First-principles data

CdSc2O4 (space group Fd-3m); LDA; calculated maximum bandgap in the neighbourhood of the Fermi energy 2.695 eV; calculated energy of the lowest unoccupied state relative to the highest occupied state 2.695 eV
Mg2Zn5O7 (space group R3m); HSE06+D3(BJ)-ATM; calculated maximum bandgap in the neighbourhood of the Fermi energy 2.803 eV; calculated energy of the lowest unoccupied state relative to the highest occupied state 2.803 eV
KAgBr2 (space group P-3m1); PBE0; calculated maximum bandgap in the neighbourhood of the Fermi energy 4.401 eV; calculated energy of the lowest unoccupied state relative to the highest occupied state 4.401 eV
SnSi4C5 (space group I-4), neutral C-on-Si antisite, 30-atom cell; WC; calculated maximum bandgap in the neighbourhood of the Fermi energy 1.521 eV; calculated energy of the lowest unoccupied state relative to the highest occupied state 1.521 eV
InAlN2 (space group P3m1), Cd-for-In substitution (site 2 of 2), 1 in 8; LAK; calculated maximum bandgap in the neighbourhood of the Fermi energy 1.319 eV; calculated energy of the lowest unoccupied state relative to the highest occupied state 0.000 eV; vs experimental value: Al0.5In0.5N (alloy, wurtzite, P63mc): optical gap 2.56 eV (film, sputtered on sapphire, degenerate n-type 10^20-10^21 cm-3, Burstein-Moss shifted)
Au2O3 (gold sesquioxide) (space group Fdd2), neutral O vacancy (2-fold site), 30-atom cell; PBE; calculated maximum bandgap in the neighbourhood of the Fermi energy 0.582 eV; calculated energy of the lowest unoccupied state relative to the highest occupied state 0.582 eV
GaAlN2 (space group C222), Cd-for-Al substitution, under -1.5% of biaxial strain in the (110) plane ({100} on the underlying cubic axes), 1 in 8; PW91 (remark: doubtful: the moment doesn't fit the electron count, so bands are partly filled on this k-mesh); calculated maximum bandgap in the neighbourhood of the Fermi energy 2.343 eV; calculated energy of the lowest unoccupied state relative to the highest occupied state 0.000 eV
chalcopyrite MgSiAs2 (space group I-42d), P substituting for As, 1 in 16; r2SCAN; calculated maximum bandgap in the neighbourhood of the Fermi energy 1.512 eV; calculated energy of the lowest unoccupied state relative to the highest occupied state 1.512 eV; vs experimental value: undoped MgSiAs2 (I-42d): optical gap 1.83 eV (at an unstated temperature)
CaLa2S4 (space group I-42d), Na substituting for Ca, 1 in 4; LDA; calculated maximum bandgap in the neighbourhood of the Fermi energy 2.082 eV; calculated energy of the lowest unoccupied state relative to the highest occupied state 0.000 eV; vs experimental value: undoped CaLa2S4 (Th3P4 type, I-43d): band gap 2.7 eV (powder)
t-hafnium(IV) oxide, under -3% of biaxial strain in the (001) plane; PW91; calculated maximum bandgap in the neighbourhood of the Fermi energy 4.511 eV; calculated energy of the lowest unoccupied state relative to the highest occupied state 4.511 eV; vs experimental value: unstrained HfO2 (amorphous): band gap 5.7 eV (electron energy loss spectroscopy)
Al2AsSb (space group C222); PBEsol; calculated maximum bandgap in the neighbourhood of the Fermi energy 1.044 eV; calculated energy of the lowest unoccupied state relative to the highest occupied state 1.044 eV
SeS2 (space group C2); HSE06@PBE; calculated maximum bandgap in the neighbourhood of the Fermi energy 2.088 eV; calculated energy of the lowest unoccupied state relative to the highest occupied state 2.088 eV